BaSrTi2O6 [Cm], +2% biaxial strain in the (001) plane, other dimensions held | rigid-ion Morse (force field) (remark: doubtful) | E_strain: 10.75 meV atom⁻¹ | average in-plane normal stress (+ tensile, − compressive): 6.534 GPa
NiSi3P4 [I-42m, tetragonal], at 6 GPa | PBE | volumetric strain: -4.995 %
Mo | r2SCAN | density of states within about 0.2 eV of the Fermi energy: 0.567 states/eV per atom | mean Fermi velocity ⟨vF⟩: 8.303 10⁵ m/s | isotropic shear modulus μ (Hill approximation): 127.8 GPa | VRH-averaged elastic modulus E: 331.8 GPa | C11: 494.2 GPa | C12: 162.5 GPa [experiment: shear modulus 125 GPa (bcc, polycrystal), Young's modulus 325 GPa (bcc, 298 K), C11 463.7 GPa (single crystal, 273 K), C12 163 GPa (body-centered cubic, quoted earlier experiment)]
FeO [I-4m2, tetragonal] | HSEsol | largest single-site spin moment (m_max): 3.031 μB [experiment: FeO (Fm-3m): ordered moment 4.03 μB (for Fe, for the composition Fe₀.₉₉O, at 8 K, by neutron diffraction, on a powder)]
LaB2 [P6/mmm], +3% biaxial strain in the (11-20) plane | PBE | lowest optical phonon frequency at Γ (imaginary shown as negative): 251.2 cm-1
hcp Rh [P63/mmc], at 4.5 GPa | PET-OMat-S (machine-learned potential) | cell volume per atom: 13.9 Å³/atom [experiment: Rh (Fm-3m) at ambient pressure: volume 13.75 Å³/atom (diffraction)]
Li5Ti2Ni5O12 [C2, monoclinic] | PBE+U | cell volume per atom: 9.0 Å³/atom
AlB3N3P [P3m1, trigonal], at 1.5 GPa | PBE+D3(BJ) | lattice parameter a: 2.564 Å | c lattice constant: 11.48 Å | calculated density: 3.362 g cm⁻³ | average nearest-neighbor distance: 1.672 Å | shortest B–neighbor distance in the first coordination shell: 1.558 Å | maximum distance from B to its first-shell neighbors: 1.609 Å
Sr2InMnO5F [Pmmm, orthorhombic] | PBEsol (remark: not the ground state) | cell volume per atom: 12.8 Å³/atom
cubic BaTiO3 [Pm-3m, cubic], at 4 GPa | PBE | lattice parameter a: 4.002 Å | calculated density: 6.043 g cm⁻³ | average nearest-neighbor distance: 2.167 Å | shortest Ba–neighbor distance in the first coordination shell: 2.830 Å | maximum distance from Ba to its first-shell neighbors: 2.830 Å | volumetric strain: -2.321 % [experiment: BaTiO3 (E2_1 (perovskite type), Pm-3m) at ambient pressure: a = 3.98 Å; BaTiO3 (cubic, Pm-3m) at ambient pressure: density 6.02 g/cm³]
NaZnHBr2 [Pmmm, orthorhombic] | PBEsol+D3(BJ) | conduction-band effective mass: 0.63 m_e
trigonal Li2ZrF6, under biaxial strain of +1% in the (0001) plane | SCAN | cell volume per atom: 11.0 Å³/atom [experiment: unstrained Li2ZrF6 (P-31m): volume 11.12 Å³/atom (diffraction)]
AgSn [R-3m] | r2SCAN+D3(BJ) | density of states within about 0.2 eV of the Fermi energy: 0.320 states/eV per atom
SrGe2SiS5 [Cm, monoclinic] | HSE06@PBE | calculated lowest direct band-gap energy E_dir: 1.805 eV
Sn2Si3Ge5 [R3m, rhombohedral], ε_[0001] = -0.75%, uniaxial | PET-OMAD-S (machine-learned potential) | cell volume per atom: 23.9 Å³/atom
GaAs, strained +3% in shear between [110] and [001] | GFN1-xTB (tight binding) (remark: without LO-TO splitting) | highest-frequency Γ mode without LO–TO splitting: 219 cm-1 [experiment: unstrained GaAs (F-43m): highest zone-centre phonon 269.1 cm⁻¹ (polycrystal, 295 K, micro-Raman)]
OsFeSb3As [Pm, monoclinic], ε_[010] = +1.5%, uniaxial | SevenNet-l3i5 (machine-learned potential) | cell volume per atom: 19.8 Å³/atom
InCl, nanosheet | PBE | valence band maximum below the vacuum level: 5.23 eV
Pb3Se2Te [P-3m1, trigonal], under biaxial strain of -1.5% in the (0001) plane | r2SCAN | calculated lowest direct band-gap energy E_dir: 0.744 eV
CaBr2 [P-3m1, trigonal] | SevenNet-0+D3(BJ) (machine-learned potential) | relative total energy (Pnnm phase taken as zero): -4.95 meV atom⁻¹
GaBBi2 [P3m1, trigonal], under biaxial strain of +0.8% in the (0001) plane | PBE (remark: doubtful) | E_strain: 0.890 meV atom⁻¹
C14 TiMn2, under biaxial strain of -2.25% in the (0001) plane, other dimensions fixed | r2SCAN | average nearest-neighbor distance: 2.408 Å | shortest Ti–neighbor distance in the first coordination shell: 2.697 Å | maximum distance from Ti to its first-shell neighbors: 2.906 Å
SnPb3Se4 [Pm-3m, cubic] | PBEsol (remark: without LO-TO splitting) | highest-frequency Γ mode without LO–TO splitting: 97 cm-1
Cu [Fm-3m], +1% biaxial strain in the (001) plane | revPBE | mean Fermi velocity ⟨vF⟩: 10.99 10⁵ m/s
MgCu2-type CaAl2 | rev-vdW-DF2 | incompressibility: 52 GPa [experiment: bulk modulus 47 GPa]
HfSnSi2O8 [Pm, monoclinic] | PBE | E_form: -2.38 eV atom⁻¹
TiNbRu2 [P4/mmm, tetragonal], under biaxial strain of +2% in the (001) plane | PBEsol | lattice parameter a: 4.462 Å | c lattice constant: 3.029 Å | calculated density: 9.442 g cm⁻³ | average nearest-neighbor distance: 2.696 Å | shortest Ti–neighbor distance in the first coordination shell: 2.696 Å | maximum distance from Ti to its first-shell neighbors: 2.696 Å
Ta3NbN4O4 [Cm, monoclinic], under biaxial strain of +3% in the (001) plane | MACE-MPA-0 (machine-learned potential) | E_strain: 28.11 meV atom⁻¹ | average in-plane normal stress (+ tensile, − compressive): 10.54 GPa
TiPdNi2Ge4 [Pm, monoclinic] | LDA | E_form: -0.34 eV atom⁻¹
CdTe, under biaxial strain of -0.5% in the (110) plane | GW (G0W0@PBE) | calculated band gap: 1.46 eV [experiment: unstrained CdTe (zincblende, F-43m): band gap 1.4 eV]
Al3PAs2 [Cmc21, orthorhombic] | mBJ | directionally averaged hole effective mass (harmonic mean): 0.420 m_e
IrAuAg2 [Pmm2] | LAK | density of states within about 0.2 eV of the Fermi energy: 0.697 states/eV per atom